First-principles data

Task: estimate the PBE result for rhombohedral CoCrF6 [R-3].
Answer: formation energy from the elements -2.2 eV per atom

Task: estimate the r²SCAN+rVV10 result for orthorhombic Hg2PO3F [Ibam].
Answer: atomic volume 17 Å^3/atom
Experimentally, it has a volume of 17.48 Å³/atom (298 K, diffraction).

Q: What does a learned potential, which relaxed it where DFT didn't give for trigonal KMnNi2P2 [P-3m1]?
A: The MLIP-optimized volume is 16.66 Å^3/atom, the MLIP formation energy of the MLIP-relaxed structure is -0.512 eV per atom and the ΔE_hull from MLFF-only structural relaxation is 36 meV/atom.

Q: What does r2SCAN give for monoclinic SrCaSi2N4 [C2]?
A: The volumetric mass density is 3.96 g/cm^3 and the cohesive energy per atom is 5.42 eV per atom.

Task: estimate the r²SCAN+rVV10, from the elastic constants result for triclinic BaIn2SiS6 [P1].
Answer: longitudinal sound velocity vl (polycrystalline average) 3.81 km/s, polycrystalline transverse sound velocity 1.98 km/s and θD from the elastic constants Cij 221 K

Task: estimate the r2SCAN result for tetragonal Na2HgBi [P4/mmm].
Answer: atomic volume 26 Å^3/atom

Task: estimate the r2SCAN result for Mn2Co5P [P4/mmm].
Answer: atomic volume 11 Å^3/atom

Task: estimate the PBE result for Ca2PN3 [Cmc21].
Answer: formation energy from the elements -1.0 eV per atom

Task: estimate the r²SCAN+rVV10 result for tetragonal FeOCl·4H2O [P4/m].
Answer: largest atomic magnetic moment 3.73 μB, μ_0M_s 0.00 T and energy change from FM to the most stable non-FM ordering -199 meV per magnetic atom

Q: What does HSE06 give for orthorhombic CaSnO3 [Pnma]?
A: The computed minimum direct band gap is 4.37 eV.

Q: What does PBEsol, Reuss's bound at 300 K give for tetragonal LiGeBO4 [I-4]?
A: The PBEsol-calculated K_Reuss at 300 K is 87 GPa.

Task: estimate the r²SCANh result for orthorhombic Zn2SiS4 [Pmc21].
Answer: net magnetic moment μ 0.0 μB/atom